Computed values

When W3MnRh4 [Pmm2] is calculated with r²SCAN, the formation energy is -0.17 eV/atom.
We ran r²SCAN on VCr₃Ni₃ [I4mm] and found that its formation energy is -0.01 eV/atom.
We ran r2SCAN+rVV10 on MgBe₄Se₅ [Cc] and found that its formation energy is -1.00 eV/atom.
In the lab, Bi2Se3 (R-3m) shows a formation enthalpy of -139.6 kJ/mol (powder, 298 K, EMF of concentration cells). When Bi2Se3 [C2/m] is calculated with r2SCAN+D4, the formation energy is -0.41 eV/atom.
We ran r²SCAN on Hf3SiO8 [I-42m] and found that its formation energy is -3.57 eV/atom.
Experimentally, SnS2 (P-3m1) has a formation enthalpy of -167.4 kJ/mol (298 K). We ran r2SCAN+rVV10 on SnS2 [I-42d] (no spin) and found that its formation energy is -0.41 eV/atom.
We ran r2SCAN+U on Cu₃MnInSnO₆ [C2] and found that its formation energy is -1.44 eV/atom.
We ran r2SCAN+U on ZnCoB2O5 [C2/c] and found that its formation energy is -2.14 eV/atom.
We ran r2SCANh on Zn₄SbSe₂I [I4̄2m] and found that its formation energy is -0.58 eV/atom.
When Cu₂FeGaS₄ [I4̄2m] is calculated with r²SCAN, the formation energy is -0.60 eV/atom.
We ran vdW-DF3-opt2 on Rb2ScSbSe4 [R-3m] and found that its formation energy is -1.16 eV/atom.
We ran r²SCAN on ScTi₄Co₃Pd₁₂ [R3m] and found that its formation energy is -0.57 eV/atom.